Simulation summary

Task: estimate the DFT-PBEsol result for half-Heusler YNiSb (+0.8% (001) biaxial strain).
Answer: volume 20.8 Å³ per atom
In the lab, unstrained YNiSb (F-43m) shows a volume of 20.96 Å³/atom (diffraction).

Task: estimate the PET-OMAD-S (machine-learned potential) result for Mg5Zn (Amm2).
Answer: volume 20.6 Å³ per atom

Q: What does r2SCAN+D3(BJ) give for C26H10N4S4 (P-1)?
A: The volume is 11.6 Å³ per atom.
Experimentally, it has a volume of 12.22 Å³/atom (298 K, diffraction).

Task: estimate the DFT-PBEsol result for MgSnS2 (P4/mmm).
Answer: volume 20.9 Å³ per atom

Q: What does DFT-r2SCAN give for LiGe2P3 (Cc)?
A: The volume is 20.2 Å³ per atom.

Task: estimate the DFT-PBEsol result for Cu2ZnSiSSe3 (Cm).
Answer: volume 20.0 Å³ per atom

Task: estimate the HSE12 result for Zr3AlO (Cmcm).
Answer: volume 17.0 Å³ per atom

Q: What does r2SCAN+rVV10 give for Pd3Ni3GeSi5 (P4mm) (uniaxial strain ∥ [110]: -2.4%)?
A: The volume is 12.8 Å³ per atom.